DFT results

tetragonal Al$_2$YLaO$_6$ in I-42m, -1% biaxial strain in the (001) plane
functional: HSE06@PBE
calculated bandgap: 5.35 eV

trigonal ordered In$_{0.75}$Ga$_{0.25}$Se$_{0.75}$S$_{0.25}$ in P3m1, at 8 GPa
functional: DFT-LDA
calculated bandgap: 0.62 eV

trigonal TiS$_2$ (titanium(IV) sulfide) in P-3m1, -3% biaxial strain in the (0001) plane
functional: DFT-LDA
calculated bandgap: 0.00 eV
expt.: unstrained TiS2 (C6, P-3m1): optical gap 0.7 eV (298 K, Ti1+xS2, x near 0)

SC16 gallium(III) arsenide
functional: PBE0
remark: doubtful: the k-mesh, or the interpolation on it, may be too coarse
calculated bandgap: 0.60 eV
expt.: GaAs (sphalerite, F-43m): band gap 1.42 eV (298 K)

trigonal Al$_3$YN$_4$ in P3m1
functional: GLLB-SC
calculated bandgap: 4.02 eV

SrPbSn2O6 in I-42m
functional: LAK
calculated bandgap: 2.54 eV

rhombohedral ordered In$_{0.5}$Ga$_{0.5}$S in R3m
functional: GW (G0W0@PBEsol)
calculated bandgap: 1.83 eV

rock-salt InAs in Fm-3m, -0.8% biaxial strain in the (111) plane
functional: PBEsol+SOC
calculated bandgap: 0.00 eV
expt.: unstrained InAs (zinc blende, F-43m): band gap 0.42 eV

ScSbSeTe2, sheet
functional: optB88-vdW
calculated bandgap: 0.93 eV

orthorhombic TiAl$_2$SrO$_6$ in Imm2, at 3 GPa
functional: DFT (PBE)
calculated bandgap: 2.08 eV

monoclinic ordered W$_{0.75}$Mo$_{0.25}$S$_{1.5}$Te$_{0.5}$ in Pm, +0.75% biaxial strain in the (001) plane
functional: PBE0@PBE
calculated bandgap: 1.74 eV

A-type yttrium(III) oxide in P-3m1
functional: HSE03
calculated bandgap: 5.46 eV
expt.: Y2O3 (Ia-3): band gap 5.6 eV (approximate value)

Hf2TiN3 in Immm, +1.6% biaxial strain in the (001) plane
functional: r2SCAN meta-GGA
calculated bandgap: 0.00 eV

CdZnTe2 in R3m, -2.25% biaxial strain in the (0001) plane
functional: AM05
calculated bandgap: 0.73 eV

wurtzite cadmium(II) sulfide
functional: DFT (PBE)
calculated bandgap: 1.20 eV
expt.: band gap 2.42 eV

diamond (carbon)
functional: HSE06@PBE
calculated bandgap: 5.26 eV
expt.: band gap 5.4 eV (diamond, 298 K)

monoclinic SnBaP$_2$O$_8$ in C2/m, +1.6% uniaxial strain along [001]
functional: DFT (PBEsol)
calculated bandgap: 3.92 eV
expt.: unstrained SnBaP2O8 (C2/m): optical gap 3.65 eV (UV absorption edge, UV-Vis absorption)

NaCl-type strontia
functional: PBE+SOC
calculated bandgap: 3.30 eV
expt.: band gap 5.8 eV

trigonal Zn$_2$MgTe$_3$ in P3m1
functional: HSE06@PBE
calculated bandgap: 2.27 eV

trigonal Pb$_3$S$_2$Se in P-3m1, +1.5% uniaxial strain along [0001]
functional: PBEsol0
calculated bandgap: 1.15 eV

orthorhombic Ti$_2$HfBaO$_7$ in Imma
functional: HSE06 hybrid DFT
calculated bandgap: 4.07 eV

VNbO4 in Cmmm, -4.5% uniaxial strain along [100]
functional: BLYP
calculated bandgap: 0.00 eV

cubic HfNF in F-43m
functional: HSE06 hybrid DFT
calculated bandgap: 5.38 eV

L12 Fe3Ga in Pm-3m, +1.5% biaxial strain in the (001) plane
functional: DFT (PBEsol)
calculated bandgap: 0.00 eV